Simulation summary

Q: What does DFT (PBEsol) give for RuCuAl (space group F-43m)?
A: The shear modulus (VRH average) is 15.32 GPa, the Hill-averaged Young's modulus is 44.55 GPa, the elastic tensor component C11 is 179.2 GPa, the elastic tensor component C12 is 151.8 GPa and the elastic tensor component C44 is 16.52 GPa.

Task: estimate the PET-OMat-S (machine-learned potential) result for MoCr8 (space group I4/mmm).
Answer: shear modulus (VRH average) 112.8 GPa, Hill-averaged Young's modulus 286.3 GPa, elastic tensor component C11 406.9 GPa, elastic tensor component C12 105.9 GPa, elastic tensor component C13 108.0 GPa and elastic tensor component C33 406.5 GPa

Q: What does DFT (PBEsol) give for SnZrPtSTe4Se (space group Cm)?
A: The shear modulus (VRH average) is 19.52 GPa, the Hill-averaged Young's modulus is 49.72 GPa, the frequency of the highest optical mode at Γ in the computed cell is 370.4 cm⁻¹, the isotropic Poisson ratio (VRH) is 0.274, the longitudinal sound speed in the polycrystalline material is 2.928 km s⁻¹ and the isotropic aggregate VS is 1.635 km s⁻¹.

Task: estimate the PET-OMat-S (machine-learned potential) result for IrCo2Ni (space group P4/mmm).
Answer: shear modulus (VRH average) 104.8 GPa, Hill-averaged Young's modulus 261.3 GPa, elastic tensor component C11 260.7 GPa, elastic tensor component C12 130.9 GPa, elastic tensor component C13 128.0 GPa and elastic tensor component C33 250.7 GPa

Q: What does PET-OMat-S (machine-learned potential) give for KAlSeS (space group C2)?
A: The shear modulus (VRH average) is 7.53 GPa, the Hill-averaged Young's modulus is 19.18 GPa, the frequency of the highest optical mode at Γ in the computed cell is 482.3 cm⁻¹, the mixing enthalpy with respect to C2/c KAlS2 and C2/c KAlSe2 is 4.037 meV per atom, the isotropic Poisson ratio (VRH) is 0.274 and the longitudinal sound speed in the polycrystalline material is 3.129 km s⁻¹.

Q: What does DFT (PBEsol) give for Cs2U2O6BrCl (space group Pm)?
A: The shear modulus (VRH average) is 13.92 GPa, the Hill-averaged Young's modulus is 35.07 GPa, the frequency of the highest optical mode at Γ in the computed cell is 846.5 cm⁻¹, the mixing enthalpy with respect to P21/m CsUO3Cl and P21/m CsUO3Br is 0.838 meV per atom, the isotropic Poisson ratio (VRH) is 0.259 and the longitudinal sound speed in the polycrystalline material is 2.733 km s⁻¹.

Q: What does SevenNet-l3i5+D3(BJ) (machine-learned potential) give for Au4SiO4 (space group P42/n) (remark: doubtful: it relaxed to a cell whose proportions differ from the given one's by over 8%)?
A: The shear modulus (VRH average) is 19.65 GPa, the Hill-averaged Young's modulus is 55.67 GPa, the elastic tensor component C11 is 128.6 GPa, the elastic tensor component C12 is 89.24 GPa, the elastic tensor component C13 is 109.5 GPa and the elastic tensor component C33 is 145.9 GPa.

Q: What does PET-MAD-S 1.6 (machine-learned potential) give for Sc2SbS (space group Pnma)?
A: The shear modulus (VRH average) is 49.65 GPa, the Hill-averaged Young's modulus is 123.0 GPa, the isotropic Poisson ratio (VRH) is 0.238, the longitudinal sound speed in the polycrystalline material is 5.609 km s⁻¹, the isotropic aggregate VS is 3.288 km s⁻¹ and the elastic-constant Debye temperature TD is 387.1 K.

In the lab, YTaO4 (P2/c) shows a Young's modulus of 182 GPa (film, nanoindentation).
Q: What does DFT (PBEsol) give for M-yttrium tantalate?
A: The shear modulus (VRH average) is 77.68 GPa, the Hill-averaged Young's modulus is 201.3 GPa, the isotropic Poisson ratio (VRH) is 0.295, the longitudinal sound speed in the polycrystalline material is 5.918 km s⁻¹, the isotropic aggregate VS is 3.188 km s⁻¹ and the elastic-constant Debye temperature TD is 461.7 K.

Task: estimate the PET-MAD-S 1.6 (machine-learned potential) result for Ca3Pd2Au (space group P4/mmm).
Answer: shear modulus (VRH average) 24.23 GPa, Hill-averaged Young's modulus 63.90 GPa, elastic tensor component C11 90.34 GPa, elastic tensor component C12 43.85 GPa, elastic tensor component C13 42.48 GPa and elastic tensor component C33 89.54 GPa

Task: estimate the DFT (PBEsol) result for BaBi2O6 (space group P-31m).
Answer: shear modulus (VRH average) 30.76 GPa, Hill-averaged Young's modulus 81.15 GPa, elastic tensor component C11 154.2 GPa, elastic tensor component C12 83.94 GPa and elastic tensor component C13 44.06 GPa

Task: estimate the r2SCAN meta-GGA result for Sc5MnCu4 (space group P4/mmm) (remark: doubtful).
Answer: shear modulus (VRH average) 40.12 GPa, Hill-averaged Young's modulus 104.0 GPa, elastic tensor component C11 127.7 GPa, elastic tensor component C12 59.03 GPa, elastic tensor component C13 66.20 GPa and elastic tensor component C33 124.4 GPa

Task: estimate the MACE-MPA-0 (machine-learned potential) result for MoSiGe (space group P3212).
Answer: shear modulus (VRH average) 125.5 GPa, Hill-averaged Young's modulus 313.4 GPa, frequency of the highest optical mode at Γ in the computed cell 321.8 cm⁻¹, mixing enthalpy with respect to P6222 MoSi2 and P6222 MoGe2 31.07 meV per atom, isotropic Poisson ratio (VRH) 0.249 and longitudinal sound speed in the polycrystalline material 7.045 km s⁻¹

Q: What does DFT (PBEsol) give for NaLi3Mn2Br4Cl4 (space group Pm)?
A: The shear modulus (VRH average) is 12.98 GPa, the Hill-averaged Young's modulus is 32.53 GPa, the frequency of the highest optical mode at Γ in the computed cell is 313.8 cm⁻¹, the maximum local spin moment is 4.444 Bohr magnetons, the mixing enthalpy with respect to Pmm2 Li2MnBr2Cl2 and Pmm2 Na2MnBr2Cl2 is -0.430 meV per atom and the isotropic Poisson ratio (VRH) is 0.253.

Task: estimate the PET-OMAD-S (machine-learned potential) result for Sc4GaAlN2 (space group P-6m2).
Answer: shear modulus (VRH average) 69.09 GPa, Hill-averaged Young's modulus 169.4 GPa, elastic tensor component C11 198.7 GPa, elastic tensor component C12 66.00 GPa, elastic tensor component C13 48.26 GPa and elastic tensor component C33 205.7 GPa

Q: What does DFT-LDA give for NaCdAs (space group F-43m)?
A: The shear modulus (VRH average) is 29.63 GPa, the Hill-averaged Young's modulus is 74.64 GPa, the elastic tensor component C11 is 90.54 GPa, the elastic tensor component C12 is 32.35 GPa, the elastic tensor component C44 is 29.99 GPa and the isotropic Poisson ratio (VRH) is 0.260.

Task: estimate the PET-MAD-S 1.6 (machine-learned potential) result for NbMoN2 (space group P63/mmc).
Answer: shear modulus (VRH average) 187.7 GPa, Hill-averaged Young's modulus 457.1 GPa, elastic tensor component C11 447.1 GPa, elastic tensor component C12 158.6 GPa, elastic tensor component C13 153.3 GPa and elastic tensor component C33 627.2 GPa

Q: What does MACE-MPA-0 (machine-learned potential) give for Ti6As2O (space group C2/m)?
A: The shear modulus (VRH average) is 67.24 GPa, the Hill-averaged Young's modulus is 175.9 GPa, the isotropic Poisson ratio (VRH) is 0.308, the longitudinal sound speed in the polycrystalline material is 6.483 km s⁻¹, the isotropic aggregate VS is 3.413 km s⁻¹ and the elastic-constant Debye temperature TD is 466.1 K.

Task: estimate the PET-OMat-S (machine-learned potential) result for Fe8InGaAl6 (space group Fmmm).
Answer: shear modulus (VRH average) 71.61 GPa, Hill-averaged Young's modulus 185.7 GPa, frequency of the highest optical mode at Γ in the computed cell 363.3 cm⁻¹, mixing enthalpy with respect to Pmmm Fe4GaAl3 and Pmmm Fe4InAl3 6.086 meV per atom, isotropic Poisson ratio (VRH) 0.297 and longitudinal sound speed in the polycrystalline material 6.114 km s⁻¹

Task: estimate the PET-OMat-S (machine-learned potential) result for IrCo2Ag (space group R-3m).
Answer: shear modulus (VRH average) 73.10 GPa, Hill-averaged Young's modulus 191.9 GPa, elastic tensor component C11 348.3 GPa, elastic tensor component C12 129.5 GPa, elastic tensor component C13 86.12 GPa and elastic tensor component C33 263.1 GPa

Q: What does SevenNet-0 (machine-learned potential) give for BaSrPtZn (space group R3m)?
A: The shear modulus (VRH average) is 3.25 GPa, the Hill-averaged Young's modulus is 9.16 GPa, the elastic tensor component C11 is 30.28 GPa, the elastic tensor component C12 is 23.00 GPa, the elastic tensor component C13 is 7.35 GPa and the elastic tensor component C33 is 23.64 GPa.

Q: What does PET-MAD-S 1.6+D3(BJ) (machine-learned potential) give for TiSiC2 (space group R3m)?
A: The shear modulus (VRH average) is 104.3 GPa, the Hill-averaged Young's modulus is 264.2 GPa, the elastic tensor component C11 is 370.5 GPa, the elastic tensor component C12 is 107.4 GPa, the elastic tensor component C13 is 82.18 GPa and the elastic tensor component C33 is 412.5 GPa.

Q: What does Stillinger-Weber (force field) give for Cd2Hg8SeS3Te6 (space group Pm)?
A: The shear modulus (VRH average) is 17.59 GPa, the Hill-averaged Young's modulus is 47.12 GPa, the frequency of the highest optical mode at Γ in the computed cell is 320.1 cm⁻¹, the mixing enthalpy with respect to R3m CdHg4Se2Te3 and R3m CdHg4S2Te3 is 0.190 meV per atom, the isotropic Poisson ratio (VRH) is 0.340 and the longitudinal sound speed in the polycrystalline material is 3.091 km s⁻¹.

Q: What does DFT (PBEsol) give for SbScO3 (space group R3m)?
A: The shear modulus (VRH average) is 34.25 GPa, the Hill-averaged Young's modulus is 90.79 GPa, the elastic tensor component C11 is 179.9 GPa, the elastic tensor component C12 is 94.89 GPa, the elastic tensor component C13 is 44.10 GPa and the elastic tensor component C33 is 104.6 GPa.